{"formula": "In5AlSbAs5", "sg": "P1", "xc": "r2SCAN", "mass per unit volume [g/cm^3]": 5.234, "mean NN distance [Å]": 2.564, "lattice constant a [Å]": 7.474, "unit-cell edge length b [Å]": 7.480, "cell length c [Å]": 7.609, "mean bond length at the In site for 4-fold coordination [Å]": 2.725}
{"formula": "intermetallic La4Pd2Zn3Ag3", "sg": "Fmm2", "xc": "r2SCAN", "heat of formation [eV atom⁻¹]": -0.51}
{"formula": "NbAg2Cu", "sg": "P4/mmm", "xc": "HSE06", "magnetic moment [μ_B/atom]": 0.82}
{"formula": "scandium indium aluminum nitride Sc2InAlN4", "sg": "Cm", "xc": "mBEEF", "mh* (harmonic average over directions) [mₑ]": 0.566}
{"formula": "titanium hafnium copper germanide TiHfCu2Ge4", "sg": "P4mm", "xc": "r2SCAN", "bulk resistivity at room temperature [μΩ·cm]": 28.4}
{"formula": "ordered FeSn0.5Si1.5", "sg": "I4mm", "xc": "LAK", "magnetic moment [μ_B/atom]": 0.39}
{"formula": "Mo3Ge4Si2", "sg": "C222", "xc": "r2SCAN", "heat of formation [eV atom⁻¹]": -0.16}
{"formula": "SiN2", "sg": "Pa-3", "case": "+2.4% biaxial strain parallel to (001)", "xc": "r2SCAN", "mass per unit volume [g/cm^3]": 4.094, "mean NN distance [Å]": 1.616, "shortest N–neighbor distance in the first coordination shell [Å]": 1.484, "maximum distance from N to its first-shell neighbors [Å]": 1.484, "strain component in the direction normal to (001) [%]": -0.837}
{"formula": "YSF", "sg": "Pnma", "case": "-2% biaxial strain parallel to (001)", "xc": "HSE06", "calculated bandgap energy [eV]": 4.07}
{"formula": "intermetallic Zr4AlSn", "sg": "I422", "xc": "HSE06", "calculated bandgap energy [eV]": 0.00}
{"formula": "C15 Ir2La", "xc": "PBEsol", "density of electronic states g(E) within roughly 0.2 eV on either side of the Fermi level [states/eV per atom]": 0.578}
{"formula": "intermetallic Ba2SrPd6Sn3", "sg": "C2/m", "xc": "HSE06", "calculated bandgap energy [eV]": 0.00}
{"formula": "gold indium germanide Au5InGe", "sg": "P4/mmm", "xc": "PBEsol", "remark": "without LO-TO splitting", "highest optical phonon frequency at Γ [1/cm]": 178}
{"formula": "mercury bismuth fluoride HgBi2F8", "sg": "C2/m", "xc": "GW (G0W0 from HSE06)", "calculated bandgap energy [eV]": 6.23}
{"formula": "Mg3BeP2O", "sg": "P4/mmm", "xc": "HSE06", "calculated minimum vertical band gap [eV]": 0.528, "mh* (harmonic average over directions) [mₑ]": 0.467}
{"formula": "hafnium vanadium phosphide Hf3VP4", "sg": "P3m1", "xc": "HSE06", "density of electronic states g(E) within roughly 0.2 eV on either side of the Fermi level [states/eV per atom]": 0.274, "spin polarisation near the Fermi level [%]": -6.08, "maximum spin magnetic moment on a single atom [μ_B]": 2.145}
{"formula": "intermetallic FePt3", "sg": "P4/mmm", "xc": "LDA", "heat of formation [eV atom⁻¹]": -0.18, "experimental value": "FePt3 (Pm-3m): formation enthalpy -82.78 kJ/mol (high-temperature direct synthesis calorimetry)"}
{"formula": "zirconium tantalum titanium germanide ZrTaTi2Ge2", "sg": "P4mm", "xc": "r2SCAN", "density of electronic states g(E) within roughly 0.2 eV on either side of the Fermi level [states/eV per atom]": 0.677}
{"formula": "LuCdAsS", "sg": "R3m", "xc": "AM05", "average volume per atom [Å3/atom]": 28.2}
{"formula": "Cd2SrRbKS4", "sg": "Cm", "xc": "PBEsol", "heat of formation [eV atom⁻¹]": -1.19}
{"formula": "ordered CaS0.5Te0.5", "sg": "R-3m", "xc": "r2SCAN", "average volume per atom [Å3/atom]": 27.6}
{"formula": "titanium platinum palladium silicide Ti2PtPdSi2", "sg": "Pmn21", "xc": "MACE-MPA-0 (machine-learned potential)", "average volume per atom [Å3/atom]": 14.9}
{"formula": "Hf2SSeTe2", "sg": "Pm", "xc": "BEEF-vdW", "density of electronic states g(E) within roughly 0.2 eV on either side of the Fermi level [states/eV per atom]": 0.156}
{"formula": "intermetallic TaHfMo4", "sg": "P-3m1", "xc": "PBEsol", "remark": "without LO-TO splitting", "highest optical phonon frequency at Γ [1/cm]": 227}
{"formula": "rubidium magnesium zinc fluoride Rb2MgZnF6", "sg": "Fm-3m", "xc": "PBEsol", "CBM effective mass [mₑ]": 0.49}
{"formula": "NiSn4", "sg": "Fmmm", "xc": "SOGGA11", "density of electronic states g(E) within roughly 0.4 eV on either side of the Fermi level [states/eV per atom]": 0.501}
{"formula": "Hg2ZnTeSSe", "sg": "P21", "xc": "PBEsol", "Zn-site bond length averaged over the 4 nearest neighbours [Å]": 2.464}
{"formula": "intermetallic HfNb5Pd2", "sg": "Immm", "case": "+1% biaxial strain parallel to (100)", "xc": "PBEsol", "average volume per atom [Å3/atom]": 17.2}
{"formula": "gallium scandium aluminum oxide Ga6ScAlO12", "sg": "R-3", "xc": "r2SCAN", "CBM effective mass [mₑ]": 0.30}
{"formula": "intermetallic Nb2Pt", "sg": "I4/mcm", "case": "under 12 GPa pressure", "xc": "TASK", "density of electronic states g(E) within roughly 0.2 eV on either side of the Fermi level [states/eV per atom]": 0.812}
{"formula": "ordered Sn0.75Ge0.25", "sg": "P-4m2", "xc": "PBEsol", "density of electronic states g(E) within roughly 0.4 eV on either side of the Fermi level [states/eV per atom]": 0.108, "highest Gamma-point phonon wavenumber of the calculated cell [1/cm]": 208.7, "enthalpy of mixing ΔH_mix with respect to pure Fd-3m germanium and Fd-3m tin [meV atom⁻¹]": 35.50}
{"formula": "Sc3GaN4", "sg": "I4/mmm", "xc": "HSE06", "average volume per atom [Å3/atom]": 10.9}